| Formula | Symmetry | Case | Theory | Result | expt. |
|---|---|---|---|---|---|
| Li2LuYFe2H12 | I-42d | temperature: 300 | Boltzmann equation in r2SCAN | average lattice thermal conductivity at 300 K (r2SCAN) 3.32 W/m-K; r2SCAN BTE phonon thermal conductivity κph in the direction of poorest heat conduction at 300 K 3.31 W/m-K; κL anisotropy (max/min) at 300 K from the r²SCAN phonon BTE 1.01; r2SCAN average phonon linewidth-to-frequency ratio at 300 K 4.0 % | - |
| Li3Nb3MoRu4Ge4 | Cm | temperature: 300 | Boltzmann equation in r2SCAN | average lattice thermal conductivity at 300 K (r2SCAN) 17.9 W/m-K; r2SCAN BTE phonon thermal conductivity κph in the direction of poorest heat conduction at 300 K 17.18 W/m-K; κL anisotropy (max/min) at 300 K from the r²SCAN phonon BTE 1.10; average phonon linewidth-to-frequency ratio at 300 K from the Boltzmann transport equation with r2SCAN 0.33 %; fractional contribution of intermode tunnelling to κph at T = 300 K from the phonon Boltzmann equation in r2SCAN 1.18 % | - |
| Al2TiO5 | Pnma | temperature: 300 | Boltzmann equation in r2SCAN | average lattice thermal conductivity at 300 K (r2SCAN) 12.2 W/m-K; r2SCAN BTE phonon thermal conductivity κph in the direction of poorest heat conduction at 300 K 7.45 W/m-K; κL anisotropy (max/min) at 300 K from the r²SCAN phonon BTE 2.62; average phonon linewidth-to-frequency ratio at 300 K from the Boltzmann transport equation with r2SCAN 2.20 %; fractional contribution of intermode tunnelling to κph at T = 300 K from the phonon Boltzmann equation in r2SCAN 6.00 % | Al2TiO5 (tialite, Cmcm): thermal conductivity 2 W/(m K) (ceramic, sintered at 1500 C, density only 2.9-3.0 g/cm3) |
| HfSnO4 | P-421m | temperature: 300 | Boltzmann equation in r2SCAN | average lattice thermal conductivity at 300 K (r2SCAN) 21.0 W/m-K; r2SCAN BTE phonon thermal conductivity κph in the direction of poorest heat conduction at 300 K 18.75 W/m-K; κL anisotropy (max/min) at 300 K from the r²SCAN phonon BTE 1.36; average phonon linewidth-to-frequency ratio at 300 K from the Boltzmann transport equation with r2SCAN 1.15 %; fractional contribution of intermode tunnelling to κph at T = 300 K from the phonon Boltzmann equation in r2SCAN 1.36 % | - |
| Zn3WN4 | P-43m | temperature: 300 | Boltzmann equation in r2SCAN | average lattice thermal conductivity at 300 K (r2SCAN) 42.0 W/m-K; r2SCAN BTE phonon thermal conductivity κph in the direction of poorest heat conduction at 300 K 42.04 W/m-K; κL anisotropy (max/min) at 300 K from the r²SCAN phonon BTE 1.00; average phonon linewidth-to-frequency ratio at 300 K from the Boltzmann transport equation with r2SCAN 0.53 %; fractional contribution of intermode tunnelling to κph at T = 300 K from the phonon Boltzmann equation in r2SCAN 0.60 % | - |
| MgAl2SiAs4 | P-42m | temperature: 300 | Boltzmann equation in r2SCAN | average lattice thermal conductivity at 300 K (r2SCAN) 37.6 W/m-K; r2SCAN BTE phonon thermal conductivity κph in the direction of poorest heat conduction at 300 K 36.30 W/m-K; κL anisotropy (max/min) at 300 K from the r²SCAN phonon BTE 1.11; average phonon linewidth-to-frequency ratio at 300 K from the Boltzmann transport equation with r2SCAN 0.37 %; fractional contribution of intermode tunnelling to κph at T = 300 K from the phonon Boltzmann equation in r2SCAN 0.33 % | - |
| Rb4CuCdSnSb | Pmma | temperature: 300 | Boltzmann equation in r2SCAN | average lattice thermal conductivity at 300 K (r2SCAN) 0.38 W/m-K; r2SCAN BTE phonon thermal conductivity κph in the direction of poorest heat conduction at 300 K 0.31 W/m-K; κL anisotropy (max/min) at 300 K from the r²SCAN phonon BTE 1.36; average phonon linewidth-to-frequency ratio at 300 K from the Boltzmann transport equation with r2SCAN 7.54 %; fractional contribution of intermode tunnelling to κph at T = 300 K from the phonon Boltzmann equation in r2SCAN 31.84 % | - |
| ThRu4As10P2 | C2/m | temperature: 300 | Boltzmann equation in r2SCAN | average lattice thermal conductivity at 300 K (r2SCAN) 5.21 W/m-K; r2SCAN BTE phonon thermal conductivity κph in the direction of poorest heat conduction at 300 K 4.98 W/m-K; κL anisotropy (max/min) at 300 K from the r²SCAN phonon BTE 1.08; r2SCAN average phonon linewidth-to-frequency ratio at 300 K 0.6 %; fractional contribution of intermode tunnelling to κph at T = 300 K from the phonon Boltzmann equation in r2SCAN 3.69 % | - |
| InGa4N5 | I-4m2 | temperature: 300 | Boltzmann equation in r2SCAN | average lattice thermal conductivity at 300 K (r2SCAN) 90.9 W/m-K; r2SCAN BTE phonon thermal conductivity κph in the direction of poorest heat conduction at 300 K 57.20 W/m-K; κL anisotropy (max/min) at 300 K from the r²SCAN phonon BTE 1.88; average phonon linewidth-to-frequency ratio at 300 K from the Boltzmann transport equation with r2SCAN 0.20 %; fractional contribution of intermode tunnelling to κph at T = 300 K from the phonon Boltzmann equation in r2SCAN 0.00 % | InGa4N5 (alloy, P63mc): thermal conductivity 4.7 W/(m K) (film, doped, 125 nm, along c, 295 K, time-domain thermoreflectance) |
| Be5Ge2Si3N10 | P-4m2 | temperature: 300 | Boltzmann equation in r2SCAN | average lattice thermal conductivity at 300 K (r2SCAN) 131.3 W/m-K; r2SCAN BTE phonon thermal conductivity κph in the direction of poorest heat conduction at 300 K 39.50 W/m-K; κL anisotropy (max/min) at 300 K from the r²SCAN phonon BTE 4.48; average phonon linewidth-to-frequency ratio at 300 K from the Boltzmann transport equation with r2SCAN 0.20 % | - |
| MgGeP2 | I-42d | temperature: 300 | Boltzmann equation in r2SCAN | average lattice thermal conductivity at 300 K (r2SCAN) 23.6 W/m-K; r2SCAN BTE phonon thermal conductivity κph in the direction of poorest heat conduction at 300 K 22.54 W/m-K; κL anisotropy (max/min) at 300 K from the r²SCAN phonon BTE 1.14; average phonon linewidth-to-frequency ratio at 300 K from the Boltzmann transport equation with r2SCAN 0.68 %; fractional contribution of intermode tunnelling to κph at T = 300 K from the phonon Boltzmann equation in r2SCAN 0.93 % | - |
| TlCu2SbS4 | Ama2 | temperature: 300 | Boltzmann equation in r2SCAN | average lattice thermal conductivity at 300 K (r2SCAN) 0.58 W/m-K; r2SCAN BTE phonon thermal conductivity κph in the direction of poorest heat conduction at 300 K 0.54 W/m-K; κL anisotropy (max/min) at 300 K from the r²SCAN phonon BTE 1.15; average phonon linewidth-to-frequency ratio at 300 K from the Boltzmann transport equation with r2SCAN 6.45 %; fractional contribution of intermode tunnelling to κph at T = 300 K from the phonon Boltzmann equation in r2SCAN 23.25 % | - |
| cubic SnSe | P213 | temperature: 300 | Boltzmann equation in r2SCAN | average lattice thermal conductivity at 300 K (r2SCAN) 0.62 W/m-K; r2SCAN BTE phonon thermal conductivity κph in the direction of poorest heat conduction at 300 K 0.62 W/m-K; κL anisotropy (max/min) at 300 K from the r²SCAN phonon BTE 1.00; average phonon linewidth-to-frequency ratio at 300 K from the Boltzmann transport equation with r2SCAN 1.78 %; fractional contribution of intermode tunnelling to κph at T = 300 K from the phonon Boltzmann equation in r2SCAN 23.68 % | SnSe (Pnma): thermal conductivity 1 W/(m K) (polycrystal, 300 K, total) |
| Sc2TiO5 | Cm | temperature: 300 | Boltzmann equation in r2SCAN | average lattice thermal conductivity at 300 K (r2SCAN) 8.1 W/m-K; r2SCAN BTE phonon thermal conductivity κph in the direction of poorest heat conduction at 300 K 5.86 W/m-K; κL anisotropy (max/min) at 300 K from the r²SCAN phonon BTE 1.71; average phonon linewidth-to-frequency ratio at 300 K from the Boltzmann transport equation with r2SCAN 2.36 %; fractional contribution of intermode tunnelling to κph at T = 300 K from the phonon Boltzmann equation in r2SCAN 5.18 % | - |
| RaTe | Fm-3m | temperature: 300 | Boltzmann equation in r2SCAN | average lattice thermal conductivity at 300 K (r2SCAN) 5.09 W/m-K; r2SCAN BTE phonon thermal conductivity κph in the direction of poorest heat conduction at 300 K 5.09 W/m-K; κL anisotropy (max/min) at 300 K from the r²SCAN phonon BTE 1.00; average phonon linewidth-to-frequency ratio at 300 K from the Boltzmann transport equation with r2SCAN 1.13 %; fractional contribution of intermode tunnelling to κph at T = 300 K from the phonon Boltzmann equation in r2SCAN 0.51 % | - |
| Be2PtS3 | P-4m2 | temperature: 300 | Boltzmann equation in r2SCAN | average lattice thermal conductivity at 300 K (r2SCAN) 50.4 W/m-K; r2SCAN BTE phonon thermal conductivity κph in the direction of poorest heat conduction at 300 K 13.92 W/m-K; κL anisotropy (max/min) at 300 K from the r²SCAN phonon BTE 4.93; average phonon linewidth-to-frequency ratio at 300 K from the Boltzmann transport equation with r2SCAN 0.33 %; fractional contribution of intermode tunnelling to κph at T = 300 K from the phonon Boltzmann equation in r2SCAN 0.20 % | - |